First-principles data

Calculations on B20 PdGa with revTPSS yield a formation energy of -0.73 eV/atom. In experiments on it, the formation enthalpy is -143 kJ/mol (give or take 0.024, by high-temperature direct synthesis calorimetry).
With AM05, we obtain for chalcopyrite copper gallium diselenide a formation energy of -0.46 eV/atom. Experiment gives it a formation enthalpy of -316.6 kJ/mol.
Calculations on GdAg2 (space group I4/mmm) with AM05 yield a formation energy of -0.28 eV/atom.
Calculations on full-Heusler Ru2MnSi with OFR2 yield a formation energy of -0.48 eV/atom.
With vdW-DF-cx, we obtain for B2 ruthenium aluminide (space group Pm-3m) a formation energy of -0.62 eV/atom. In the lab, RuAl (Pm-3m) shows a formation enthalpy of -120 kJ/mol, or -0.64 eV/atom.
With MACE-MPA-0 (a learned potential that was trained on PBE), at its own relaxed structure and not DFT's, we obtain for C11b tungsten disilicide a formation energy of -0.37 eV/atom. Experiment gives it a formation enthalpy of -92 kJ/mol (MoSi2-type, C11b, 298 K).
Calculations on antimony arsenide (SbAs) (space group R3m) with BLYP (remark: it relaxed far from the starting structure) yield a formation energy of 0.00 eV/atom.
Calculations on wolframite-type zinc tungstate with DFT-r2SCAN yield a formation energy of -2.14 eV/atom. In the lab, it shows a formation enthalpy of -2.126 eV/atom (298 K, Kubaschewski's thermochemical tables).
With revPBE+D3, we obtain for CsTbCdSe3 (space group Cmcm) a formation energy of -1.35 eV/atom.
Calculations on γ-nickel orthosilicate with revPBE+D3 (remark: D3 may have made this false) yield a formation energy of -1.46 eV/atom. When it is measured, the formation enthalpy is -328 kcal/mol (spinel, 298 K).
With PET-OMat (a learned potential that was trained on PBE), at its own relaxed structure and not DFT's, we obtain for alpha-MgH2 (space group P42/mnm) a formation energy of -0.17 eV/atom. Measurements on MgH2 (P42/mnm) find a formation enthalpy of -75 kJ/mol (rutile).
With r²SCAN+rVV10, corrected for spin-orbit coupling, we obtain for sillenite bismuth silicon oxide a formation energy of -1.38 eV/atom.
With BLYP, we obtain for YAlO3 (space group Pnma) a formation energy of -3.46 eV/atom. As measured, it has a formation enthalpy of -1813.4 kJ/mol (perovskite, 298 K).
With r²SCAN+D4, we obtain for sphalerite zinc selenide a formation energy of -0.84 eV/atom. Experiment gives ZnSe (F-43m) a formation enthalpy of -163.2 kJ/mol (298 K).
Calculations on pyrite-type osmium disulfide (space group Pa-3) with optB86b-vdW yield a formation energy of -0.46 eV/atom. Measurements on OsS2 (Pa-3) find a formation enthalpy of -147.7 kJ/mol (cubic, 298 K).
With r²SCANh, we obtain for Y2Mo4O15 (space group P2_1/c) a formation energy of -2.59 eV/atom.